Calculated properties

GGA-PBEsol predicts that ordered Mo₀.₄W₀.₆N (space group P-6m2, hexagonal) has a density of states within about 0.2 eV of the Fermi level of 0.562 states/eV per atom. SCAN+rVV10 gives ordered GaP₀.₇₅As₀.₂₅ (space group R-3m, rhombohedral) a volume of 17 Å³ per atom. PET-OMAD-S (machine-learned potential) predicts that ordered Sn₀.₆Si₀.₃Ge₀.₁ (space group R3m, rhombohedral) has an elastic constant C44 of 19.55 GPa, a highest zone-centre vibration of the computed cell of 350.8 cm⁻¹, an energy of mixing from Sn3Ge2 and Sn3Si2 in the R3m structure of 4.187 meV/atom, a Poisson's ratio (Hill average) of 0.304, a Vickers hardness (empirical estimate) of 3.494 GPa and a longitudinal speed of sound in a polycrystal of 4.043 km/s. r2SCAN+SOC predicts that GaIn₃Se₂Y₄ (space group Pm, monoclinic) (+2.4% [010] uniaxial strain) has a volume of 25 Å³ per atom. CAM-B3LYP+SOC gives AgAuBeGeS₄ (space group I-4, tetragonal) a lowest optical phonon at the zone centre (negative if imaginary) of -36.45 cm⁻¹. GGA-PBEsol predicts that GeLi₂PbS₄ (space group I-42m, tetragonal) has a volume of 20 Å³ per atom. HSE gives Sc2CS (space group R3m) (+2% biaxial strain in the (0001) plane) a theoretical band gap of 0.8 eV. TASK predicts that Sc3GaAl3Ge2 (space group P-62m) has a density of states within about 0.2 eV of the Fermi level of 0.369 states/eV per atom. HSE gives NiScYZn (space group F-43m, cubic) a theoretical band gap of 0.0 eV. MS1 predicts that AlZr₃ (space group Pmm2, orthorhombic) has a volume of 21 Å³ per atom. As measured, AlZr3 (Pm-3m) has a volume of 21.18 Å³/atom (diffraction). HSE predicts that NaAlO2 (space group I-42d) (on the lattice of NaGaO2) has a theoretical smallest direct gap of 5.527 eV. GGA-PBEsol gives Y2SeH4 (space group R-3m) (on the lattice of Y2SH4) (remark: doubtful) a mean electronic relative permittivity of 9.247 and a long-wavelength refractive index (mean over directions) of 3.041. GGA-PBEsol gives O₄ScTa (space group C2/c, monoclinic) a theoretical band gap of 3.7 eV. HLE16 gives BaCl₄ (space group P-1, triclinic) a theoretical smallest direct gap of 2.748 eV. r²SCAN gives SeO3 (space group P6322) a density of 5.747 g/cm³, a mean distance to the nearest neighbour of 1.833 Å, a lattice constant a of 4.509 Å, a lattice constant c of 4.167 Å and a mean distance from the Se site to its 6 nearest neighbours of 1.833 Å. In experiments on SeO3 (P-421c), the density is 3.44 g/cm³. GGA-PBEsol predicts that CaSn2S3 (space group I4/mmm) (+1.5% uniaxial strain along [100], other dimensions held) has a theoretical band gap of 0.0 eV. revTPSS predicts that PtV (space group P2₁/m, monoclinic) has a theoretical band gap of 0.0 eV. BLYP+D3 gives Na4H4TeS3 (space group Cm) (remark: doubtful) a hole mass (harmonic mean over directions) of 1.110 m_e. HSE03 predicts that Ag₃Ni₂Zr (space group P6/mmm, hexagonal) (remark: without LO-TO splitting) has a top optical phonon of 322 cm⁻¹. HSE06+D3(BJ) predicts that Se₇TeVW₃ (space group P3m1, trigonal) has a density of states within about 0.4 eV of the Fermi level of 0.076 states/eV per atom, a spin polarisation near the Fermi level of 10.42 % and a largest spin moment on one atom of 1.204 μB. GGA-PBEsol predicts that LaSc₂Si₃ (space group P4/mmm, tetragonal) (remark: doubtful: the cell is unstable against strain in DFT) has an elastic constant C11 of 62.20 GPa, an elastic constant C12 of 134.2 GPa, an elastic constant C13 of 58.04 GPa, an elastic constant C33 of 134.8 GPa and an elastic constant C44 of 15.36 GPa. PET-OMat-S (machine-learned potential) predicts that AlBIn₂Sb₄ (space group Amm2, orthorhombic) (remark: without LO-TO splitting) has a top optical phonon of 461 cm⁻¹. PET-OMat-S (machine-learned potential) gives Bi₂CuO₆Ru (space group R3, rhombohedral) (at a pressure of 6 GPa) (remark: not the ground state; without LO-TO splitting) a top optical phonon of 590 cm⁻¹. HSE predicts that Al₂P₂Sr (space group P6₃/mmc, hexagonal) has a theoretical smallest direct gap of 2.016 eV. PET-OMAD-S (machine-learned potential) gives ordered Sn₀.₂Si₀.₃Ge₀.₅ (space group R3m, rhombohedral) (sheared by +0.75% between the [0001] and [1-100] axes) (remark: without LO-TO splitting) a top optical phonon of 378 cm⁻¹. GGA-PBEsol predicts that P₄Zr₃ (space group I-43d, cubic) has an energy of formation of -1.2 eV per atom. GGA-PBEsol predicts that TiZrCGe (space group P-6m2) has a lowest optical phonon at the zone centre (negative if imaginary) of 89.03 cm⁻¹, a resistivity from phonons at 300 K (in the basal plane) of 18.98 μΩ cm, a resistivity from phonons at 300 K (along c) of 43.67 μΩ cm, an electron-phonon coupling constant λ of 0.309 and an electrons' mean free path at 300 K of 7.713 nm. r²SCAN predicts that CaGe₂MnNi (space group I-4m2, tetragonal) has an energy of formation of -0.5 eV per atom. MACE-MPA-0 (machine-learned potential) predicts that NbCoGa2 (space group P4/mmm) (-3% uniaxial strain along [100], other dimensions held) has an energy relative to the unstrained cell of 9.497 meV/atom and a uniaxial stress, positive in tension of -7.596 GPa. r²SCAN predicts that N₃WY (space group Pmc2₁, orthorhombic) has a lowest optical phonon at the zone centre (negative if imaginary) of 88.51 cm⁻¹, a mean electronic relative permittivity of 8.169 and a long-wavelength refractive index (mean over directions) of 2.858. r²SCAN gives MgZnSe2 (space group P3m1) (at 3 GPa) a volume of 23 Å³ per atom. LDA predicts that B₂GaNP₂ (space group P3m1, trigonal) (remark: doubtful) has a mean electron mass of 0.37 electron masses.